First-principles data

crystal, symmetry, system, theory, result, expt.
27R-SiC, -, +1.5% uniaxial strain along [1-100], MEAM (force field), min. optical phonon freq. at Γ (imag. as negative) 78.67 cm^-1, -
SiO2, Ibam, -2.4% uniaxial strain along [100], GGA-PBEsol, mean atomic volume 13.0 A^3/atom, unstrained SiO2 (P3221): volume = 12.54 Å³/atom (diffraction)
I3 Li7 O2, No. 139, -, MACE-MPA-0 (machine-learned potential), "elastic stiffness constant C44 3.24 GPa; ν (Hill average) 0.194; longitudinal sound velocity vl (polycrystalline) 2.580 km/s; speed of sound (shear waves, polycrystal) 1.590 km/s; Debye temperature (elastic) 195.9 K", -
alpha-O, No. 12, at 4.5 GPa, sX-LDA, min. optical phonon freq. at Γ (imag. as negative) 210.1 cm^-1, -
As4 Cu1 Si1 Sn1 Zn1, No. 82, -, r2SCAN meta-GGA, ΔHf -0.14 eV/atom, -
Mg3Ir2RhSn3, P-62m, on the lattice of Mg3Ir2RhGa3, GGA-PBEsol, density of electronic states g(E) within roughly 0.2 eV on either side of the Fermi level 0.382 states/eV per atom, -
Ge1 Si4 Sn3, No. 25, +1.6% biaxial strain in the (010) plane, r2SCAN+SOC, density of electronic states g(E) within roughly 0.2 eV on either side of the Fermi level 0.027 states/eV per atom; strain energy Es 6.063 meV atom⁻¹; average in-plane stress (tensile positive) 2.311 GPa, -
Cl1 K1 O2, No. 15, -, GGA-PBEsol, min. optical phonon freq. at Γ (imag. as negative) 23.18 cm^-1; direction-averaged optical dielectric constant 2.325; static refractive index n(0) averaged over directions 1.525, -
InAl3N3P, P3m1, -, r2SCAN+D4, density of electronic states g(E) within roughly 0.2 eV on either side of the Fermi level 0.064 states/eV per atom, -
In1 Sb1 Te2, No. 8, -, r2SCAN meta-GGA, mean atomic volume 34.0 A^3/atom, -
Ag2 Al1, No. 63, -, SOGGA, density of electronic states g(E) within roughly 0.4 eV on either side of the Fermi level 0.267 states/eV per atom, -
Hf1 N1 Sn1 Zr1, No. 187, -, r2SCAN-L, density of electronic states g(E) within roughly 0.2 eV on either side of the Fermi level 0.419 states/eV per atom, -